Crystal	Space group	Method	Average volume per atom [Å³ per atom]	observed
CaRh3SnGe	P-6m2	r²SCAN	18.5	-
LaBr3	Cmcm	optB86b-vdW	30.5	LaBr3 (P63/m): volume 30.98 Å³/atom (diffraction)
K2Zn2PAs	P-6m2	PET-OMat-S (machine-learned potential)	26.2	-
TaC	P-62m	r²SCAN	12.1	TaC (Fm-3m): volume 11.04 Å³/atom (diffraction)
La3SbAs2	Immm	GGA-PBEsol	30.2	-
LaAg2	I4/mmm	HSE	24.6	-
HfWSi	P4/nmm	rev-vdW-DF2	16.8	-
SrAl2SiSn	P3m1	r²SCAN	25.2	-